r2SCAN+D3(BJ)-ATM gives HfVInN (P$\bar{3}$m1, #164) a calculated band-gap energy of 0.00 eV.

LDA predicts that HfTi$_3$CN$_3$ (Pm$\bar{3}$m, #221) (remark: without LO-TO splitting) has a maximum zone-center phonon frequency (no LO-TO splitting) of 634 cm-1.

PBEsol gives AlZr$_2$Au$_3$ (P4/mmm, #123) a Drude ħω_p (rms average over x, y and z) of 6.235 eV, a bare in-plane plasma frequency ω$_p$,ab of 6.830 eV, a product of resistivity and electron mean free path, averaged over directions of 8.453 10⁻¹⁶ Ω m² and a product of resistivity and electron mean free path in the ab plane of 6.920 10⁻¹⁶ Ω m².

PET-OMat-S (machine-learned potential) gives SbAlB$_2$P$_4$ (Pm, #6) an enthalpy of formation of 0.08 eV per atom.

r²SCAN gives ScBiS$_2$ (C2/c, #15) (uniaxially strained by -2.4% along [010]) (remark: doubtful) an energy relative to the unstrained structure of 3.296 meV per atom.

PBEsol gives LiZrPdAl (F-43m) (remark: doubtful) a static k value of 29.1.

HSEsol predicts that brownmillerite-type Ca$_2$Co$_2$O$_5$ (Ima2, #46) (remark: not the ground state) has a net magnetization of 0.67 μB per atom.

PBEsol gives HfSi4C5 (P3m1) a volume of 11.3 A^3/atom.

PBEsol predicts that Mg$_3$Cd$_3$S$_4$Se$_2$ (P4mm, #99) has a hole conductivity effective mass (directional harmonic mean) of 0.563 m₀, a Hill shear modulus of 41.84 GPa, an E$_{Hill}$ of 106.1 GPa, a c$_{11}$ of 131.1 GPa and a c$_{12}$ of 50.55 GPa.

PBEsol gives Cs3Ta2NbO9 (Cmmm) a calculated minimum vertical band gap of 1.608 eV.

SevenNet-0 (machine-learned potential) gives MgAg$_3$ (Pmmm, #47) a bulk elastic modulus of 78 GPa.

r2SCAN+SOC gives Ca$_2$Cu$_2$AsSb (P$\bar{6}$m2, #187) (under biaxial strain of -1.2% in the (10$\bar{1}$0) plane) a volume of 21.3 A^3/atom.

PBEsol gives MgCd$_4$S$_2$Te$_3$ (R3m, #160) a bulk elastic modulus of 45 GPa.

r2SCAN+D3(BJ) predicts that Re$_3$S$_3$Se$_2$Te (Cm, #8) has a ρ of 8.710 g cm⁻³, an average nearest-neighbour interatomic distance of 2.439 Å, a lattice parameter a of 17.32 Å, a cell length b of 3.219 Å, a c of 6.662 Å and a conventional unit cell angle β of 105.2 deg.

PBEsol predicts that CSi$_3$ (P$\bar{6}$m2, #187) (remark: without LO-TO splitting) has a maximum zone-center phonon frequency (no LO-TO splitting) of 746 cm-1.

PBEsol gives Zr$_2$SnSe$_6$ (P$\bar{3}$m1, #164) a calculated band-gap energy of 0.27 eV.

r²SCAN gives Ag2SnSb (R3m) a ρ of 7.822 g cm⁻³, an average nearest-neighbour interatomic distance of 2.892 Å, a lattice parameter a of 4.426 Å, a c of 17.12 Å and an average of the 7 shortest interatomic distances from the Ag site of 2.923 Å.

r²SCAN gives rutile TiO$_2$ (P4$_2$/mnm, #136) a lattice parameter a of 4.597 Å, a c of 2.954 Å, a ρ of 4.250 g cm⁻³, an average nearest-neighbour interatomic distance of 1.948 Å and an average bond length from Ti to its 6 closest atoms of 1.959 Å. Experiment gives it a = 4.59, c = 2.96 Å (powder, X-ray diffraction) and a density of 4.2 g/cm³ (rutile).

HSE06 gives RuPt$_2$Cd (P4/mmm, #123) a calculated band-gap energy of 0.00 eV.

r²SCAN predicts that Cd4S2SeTe (P4mm) has an enthalpy of formation of -0.59 eV per atom.

vdW-DF-cx gives CuAl2-type In$_2$Cu a volume of 19.4 A^3/atom.

r²SCAN gives YSbV$_2$O$_8$ (P2, #3) a calculated minimum vertical band gap of 2.675 eV.

optPBE-vdW predicts that ZnCdAl$_2$As$_2$O$_2$ (P2$_1$, #4) has a hole conductivity effective mass (directional harmonic mean) of 0.616 m₀ and a ZnAlAsO–CdAlAsO mixing energy (Pca21 endmembers as reference) of -2.197 meV per atom.

HISS+SOC gives Ba$_2$SrNa (F$\bar{4}$3m, #216) a calculated band-gap energy of 0.00 eV.

HSE06 gives Cd3Pt4In (I4/mmm) a calculated band-gap energy of 0.00 eV.

r²SCAN predicts that SnB$_2$TiS$_6$ (R$\bar{3}$, #148) has a calculated minimum vertical band gap of 0.532 eV.

HSE06 gives Ga$_2$Te$_3$ (I4$_1$md, #109) (under biaxial strain of +0.75% in the (001) plane) a calculated minimum vertical band gap of 1.902 eV.

PBEsol predicts that Au$_2$ZnGeTe$_2$Se$_2$ (P1, #1) has a calculated minimum vertical band gap of 0.951 eV.

HSE06 gives Rb$_2$VF$_4$ (I4/mmm, #139) (under biaxial strain of +1% in the (001) plane) an out-of-plane strain ε$_⊥$ for the (001) orientation of -0.567 %.

LDA predicts that TiTe$_3$ (P2$_1$/m, #11) (at 4 gigapascals) has a calculated band-gap energy of 0.00 eV.

r²SCAN gives BeAu$_2$SiS$_4$ (I$\bar{4}$, #82) a maximum zone-centre vibrational frequency of the computational cell of 507.3 cm-1.

PET-OMAD-S+D3(BJ) (machine-learned potential) gives Ba$_6$ZrSe$_2$S$_6$ (Fm$\bar{3}$m, #225) an enthalpy of formation of -2.04 eV per atom.